First-principles data

formula & space group & system & expt. & method & remark & result \\
\hline
HfW₂MoN₄ & P3̄m1 & (101̄0) plane strained biaxially by +3% & - & DFT (r2SCAN) & - & cell volume per atom 10.9 Å³ per atom \\
2H-WS₂ & P6₃/mmc & (0001) plane strained biaxially by +1.5% & - & GFN1-xTB (tight binding) & - & effective mass of electrons 0.55 m_0 \\
Zn₂SiO₄ phase II & - & ε_biax = +1.5% in the (001) plane, all other strains zero & unstrained Zn2SiO4 (willemite, R-3): band gap 5.4 eV & HSE06@PBE & - & theoretical E_gap 4.50 eV \\
ZrSi₂O₆ & C222 & - & - & DFT (LDA) & doubtful & direction-averaged hole mass mh (harmonic mean) 1.957 m_0 \\
NiAs-type PtSn & P6₃/mmc & uniaxial strain ∥ [0001]: -1.5%, transverse dimensions constant & - & DFT (r2SCAN) & - & DOS near EF (about ±0.2 eV) 0.342 states/eV per atom; mean carrier speed at the Fermi energy 10.73 10⁵ m/s; total energy per atom referenced to zero strain 4.740 meV/atom; applied uniaxial stress (σ > 0 for tension) -4.989 GPa \\
GaAlO₃ & R3m & (112̄0) plane strained biaxially by -1.6% & GaAlO3 (alloy, R-3c): band gap 6.45 eV (film, XPS energy-loss onset) & DFT-PBEsol & - & theoretical E_gap 3.04 eV \\
Sn₂CdSeTe₂ & P3m1 & - & - & DFT-PBE & without LO-TO splitting & highest optical phonon frequency at Γ 134 cm⁻¹ \\
ordered Mg₀.₅Cd₀.₅Te & I4̄2d & - & - & optB88-vdW & - & theoretical smallest direct gap 1.417 eV \\
La3Pt3Bi4 & I-43d & - & - & DFT (r2SCAN) & - & cell volume per atom 26.8 Å³ per atom \\
ordered Ge₀.₃₇₅Si₀.₆₂₅ & Pmm2 & (001) plane strained biaxially by +3% & - & PET-OMat-S (machine-learned potential) & - & total energy per atom referenced to zero strain 16.31 meV/atom; average of the two in-plane principal stresses (tension taken as positive) 3.871 GPa \\
stishovite (SiO₂) & - & +4.5% [001]/[110] shear strain & unstrained SiO2 (P42/mnm): optical gap 8.75 eV (single crystal, 290 K, optical absorption threshold) & HSE06@PBE & - & theoretical smallest direct gap 7.687 eV \\
CdHg₂Zn₅Te₈ & Pm & - & - & PET-OMat-S (machine-learned potential) & without LO-TO splitting & highest optical phonon frequency at Γ 174 cm⁻¹ \\
TiOHCl & Pmm2 & - & - & DFT (LDA) & - & magnetic moment 0.05 Bohr magnetons per atom \\
ordered MgSe₀.₂₅Te₀.₇₅ & P3m1 & (0001) plane strained biaxially by -1% & - & DFT (LDA) & - & a 4.388 Å; c lattice constant 14.53 Å; theoretical density 3.831 g cm⁻³; average nearest-neighbor distance ⟨dNN⟩ 2.668 Å; min. Se–1NN distance 2.542 Å; maximum first-shell Se–neighbour separation r_max 2.619 Å \\
ordered Hf₀.₇₅Zr₀.₂₅N & Cmmm & using the Hf₃TiN₄ cell parameters & - & PET-MAD-S 1.6 (machine-learned potential) & - & incompressibility 286 GPa \\
Al₂S₃ & R3̄c & - & - & DFT-PBE & - & cell volume per atom 17.6 Å³ per atom \\
Ti₃Co₃GeSi₂ & P6̄2m & - & - & DFT-PBEsol & - & cell volume per atom 12.8 Å³ per atom \\
Ru₂PtNi & P3m1 & ε_biax = -1.5% in the (0001) plane, all other strains zero & - & optB88-vdW & - & mean carrier speed at the Fermi energy 3.185 10⁵ m/s; total energy per atom referenced to zero strain 12.10 meV/atom; average of the two in-plane principal stresses (tension taken as positive) -10.13 GPa \\
InGaNAs & P3m1 & - & - & MACE-MPA-0 (machine-learned potential) & - & cell volume per atom 19.5 Å³ per atom \\
polar orthorhombic HfO₂ & Pca2₁ & - & HfO2 (monoclinic, P21/c): smallest direct gap 5.61 eV (powder, 300 K, diffuse reflectance) & GW (G0W0 from PBE) & - & theoretical smallest direct gap 6.298 eV \\
HfNb₂TiO₈ & Cmm2 & uniaxial strain ∥ [001]: +3%, transverse dimensions constant & - & LAK & doubtful & DOS near EF (about ±0.4 eV) 0.578 states/eV per atom \\
Mg₂CdZnSe₄ & Pm & [100] axis strained uniaxially by -2% & - & DFT-PBE & - & cell volume per atom 26.5 Å³ per atom \\
ScIn₂AlN₄ & P4mm & - & - & PET-OMAD-S (machine-learned potential) & without LO-TO splitting & highest optical phonon frequency at Γ 729 cm⁻¹ \\
Ag₃SBr & R32 & - & - & MS2 & doubtful: it includes the strain energy of another functional's geometry & energy relative to the R3 phase 23.14 meV/atom \\
B2 AlRh & - & using the MnRh cell parameters & - & DFT-PBE & - & average nearest-neighbor distance ⟨dNN⟩ 2.627 Å; Al-site bond length averaged over the 8 nearest neighbours 2.627 Å \\
BiSb₃Se₄Te₂ & - & 2D form & - & HSE06@PBE & - & theoretical smallest direct gap 1.588 eV \\
TiNb₂N₃ & I4/mmm & [110] axis strained uniaxially by -1% & - & DFT-PBE & - & theoretical E_gap 0.00 eV \\
Ge2N2O & Cc & - & - & DFT-PBEsol & - & a 9.888 Å; cell length b 5.433 Å; c lattice constant 5.935 Å; theoretical density 4.670 g cm⁻³; average nearest-neighbor distance ⟨dNN⟩ 1.814 Å; lattice parameter β (conventional cell) 122.4 deg \\
Zr₂PO & R3̄m & P = 7.5 GPa & - & MACE-MPA-0 (machine-learned potential) & - & cell volume per atom 14.5 Å³ per atom \\
TaSi₃C₄ & P3m1 & uniaxial strain ∥ [112̄0]: +1.6%, transverse dimensions constant & - & PET-OMat-S (machine-learned potential) & - & total energy per atom referenced to zero strain 3.625 meV/atom; applied uniaxial stress (σ > 0 for tension) 6.206 GPa \\
GaAl₂As₃ & Imm2 & [100] axis strained uniaxially by -1.2% & - & DFT-PBEsol & - & cell volume per atom 22.9 Å³ per atom \\
ScSbSeSTe & - & 2D form & - & GLLB-SC & - & effective mass of electrons 0.42 m_0 \\